- orthorhombic Cu<sub>2</sub>ZnSiS<sub>4</sub>: r2SCAN-L lattice parameter a 7.318 Å, lattice constant b 6.427 Å, cell parameter along the c axis 6.134 Å; vs experiment: a = 7.437, b = 6.4, c = 6.139 Å (296 K, diffraction, on the paper's own axes)
- Ba<sub>4</sub>Ru<sub>3</sub>O<sub>10</sub> (Cmce, no. 64): PBE0 elastic constant C<sub>33</sub> 159 GPa, elastic constant C<sub>44</sub> 53.7 GPa, elastic constant C<sub>66</sub> 45.9 GPa